{"compound": "Na₂CaGeCl₆", "space_group": "R3", "system": "ε_biax = -2.25% in the (0001) plane", "method": "PET-OMAD-S (machine-learned potential)", "volume [Å³/atom]": 24.9}
{"compound": "double perovskite Cs₂NaYBr₆", "method": "r2SCAN", "volume [Å³/atom]": 36.4, "measured": "volume 36.12 Å³/atom (diffraction)"}
{"compound": "K₄SiCN₄", "space_group": "C2/m", "method": "PET-MAD-S 1.6 (machine-learned potential)", "volume [Å³/atom]": 20.2}
{"compound": "Co₄Ti₃Ni", "space_group": "Im3̄m", "method": "r2SCAN", "volume [Å³/atom]": 12.4}